Calculated properties

At the r²SCAN level, W<sub>11</sub>Ru [Immm] shows an atomic volume of 15.8 Å³ per atom.
According to HSE, Pb3HgSnS5 [R3m] has an atomic volume of 24.9 Å³ per atom.
According to r²SCAN, Heusler TiFe2Sn [Fm-3m] has an atomic volume of 13.5 Å³ per atom. Measurements on TiFe2Sn (Fm-3m) find a volume of 14.01 Å³/atom (diffraction).
At the r²SCAN level, MgSiB<sub>4</sub> [P6/mmm] shows an atomic volume of 8.9 Å³ per atom.
At the rVV10 level, C<sub>2</sub>H<sub>4</sub>Te<sub>2</sub> [Pna2<sub>1</sub>] shows an atomic volume of 16.8 Å³ per atom.
At the GGA-PBEsol level, Co2FeSi [Fm-3m] (+1.5% uniaxial strain along [111]) shows an atomic volume of 10.7 Å³ per atom.
According to GGA-PBEsol, CoTi<sub>3</sub>Cu<sub>4</sub> [P4mm] has an atomic volume of 12.8 Å³ per atom.
At the GGA-PBEsol level, Hf<sub>4</sub>MnRh<sub>3</sub> [P4/mmm] shows an atomic volume of 16.4 Å³ per atom.
At the r²SCAN level, BaLuTe2F [P4/mmm] shows an atomic volume of 30.7 Å³ per atom.
According to r²SCAN, BaCaIrZn<sub>6</sub> [P3m1] has an atomic volume of 19.8 Å³ per atom.
At the GGA-PBEsol level, Ca4Sn3O10 [I4/mmm] shows an atomic volume of 13.3 Å³ per atom.
According to GGA-PBEsol, MnFe<sub>2</sub>In<sub>3</sub> [P4/mmm] (remark: not the ground state) has an atomic volume of 16.0 Å³ per atom.
According to GGA-PBEsol, ordered Sn<sub>0.125</sub>Si<sub>0.875</sub>C [R3m] (+2% biaxial strain in the (0001) plane) has an atomic volume of 11.4 Å³ per atom.
According to GGA-PBEsol, GaGeTe<sub>3</sub> [P2<sub>1</sub>/m] has an atomic volume of 28.2 Å³ per atom.
At the vdW-DF-cx level, CsSnSbBr<sub>6</sub> [P312] shows an atomic volume of 42.1 Å³ per atom.
According to GGA-PBEsol, WMoSi3C5 [R3m] has an atomic volume of 11.3 Å³ per atom.
At the r2SCAN+D3(BJ) level, C<sub>2</sub>H<sub>6</sub>Zn [P2<sub>1</sub>/c] shows an atomic volume of 9.3 Å³ per atom. Experimentally, C2H6Zn (P21/c) has a volume of 10.61 Å³/atom (150 K, diffraction).
According to MACE-MPA-0 (machine-learned potential), Sn<sub>6</sub>Pb<sub>5</sub>Si<sub>5</sub> [P3m1] has an atomic volume of 32.1 Å³ per atom.
At the GGA-PBEsol level, In7GaP2As6 [Pmm2] (-1% biaxial strain in the (001) plane) shows an atomic volume of 26.6 Å³ per atom.
According to PET-OMAD-S (machine-learned potential), Ge<sub>2</sub>SnSSe<sub>2</sub> [C2] (C2 order with 56% unlike pairs) has an atomic volume of 22.6 Å³ per atom.
At the PET-OMat-S (machine-learned potential) level, PuAu<sub>5</sub> [P6/mmm] shows an atomic volume of 21.1 Å³ per atom.
At the PET-OMat-S (machine-learned potential) level, TlCuBrI [P3m1] shows an atomic volume of 36.7 Å³ per atom.
According to mBEEF, HfFeCu<sub>4</sub> [F-43m] has an atomic volume of 13.1 Å³ per atom.
At the MACE-MPA-0 (machine-learned potential) level, Sr2Sn3O8 [C2/m] shows an atomic volume of 15.4 Å³ per atom.